With HISS, we obtain for the (100) face of cesium aluminum chloride CsAlCl4 (Pnma, orthorhombic) (11.6 Å thick film) a theoretical band gap of 7.40 eV.

Calculations on B substituting for Sn in 1T-SnSe2 (P-3m1) (1 in 9) with r²SCAN+D3(BJ) yield a substitution energy of 2.77 eV.

With DFT-LDA, we obtain for the (010) surface of MgCdZn2Se4 (Cm) (4.1 Å film) (remark: doubtful: it includes the strain energy of another functional's geometry) a surface energy of 0.41 J/m2.

Calculations on Ru-site Pt in Ta-Ru-Rh-Ni compound TaRuRhNi (Pmmm, orthorhombic) (1/8 substitution) with optB86b-vdW yield a density of states within about 0.4 eV of the Fermi level of 0.809 states/eV per atom.

Calculations on Ti2Ir2In (P4/mbm) with optB88-vdW yield a density of states within about 0.4 eV of the Fermi level of 0.672 states/eV per atom.

With HSE, we obtain for W2Nb2VCr3C6 (Pm, monoclinic) a density of states within about 0.4 eV of the Fermi level of 0.425 states/eV per atom.

With HSE, we obtain for zinc-blende InAs a theoretical gap between filled and empty levels of 0.374 eV.

Calculations on the Li-Cu-Sn compound Li2CuSn2 (I4_1/amd, tetragonal) with HSE yield a theoretical band gap of 0.00 eV.

Calculations on a sheet of 2H-VSe2 (P63/mmc) (2 layers) with DFT-LDA yield a density of states within about 0.2 eV of the Fermi level of 0.353 states/eV per atom, a spin polarisation near the Fermi level of -56.54 % and a largest spin moment on one atom of 0.979 μB.

With r²SCAN, we obtain for the (11-20) surface of In4PAsSb2 (P3m1) (6.6 Å film) a mean distance to the nearest neighbour of 2.666 Å, a distance between the film's outermost nuclei of 5.199 Å and a shortest distance between two atoms of 2.504 Å.

Calculations on the strontium tin oxide SrSnO3 (Cmcm, orthorhombic) with rigid-ion Morse (force field) yield a volume of 13.3 Å³/atom. Measurements on SrSnO3 (Pnma) find a volume of 13.07 Å³/atom (diffraction).

With GGA-PBEsol, we obtain for a neutral Sr vacancy (site 1 of 2) in Sr3TaTi2O9 (P-3m1) (30-atom cell, from the pure elements) a defect formation energy of 3.81 eV.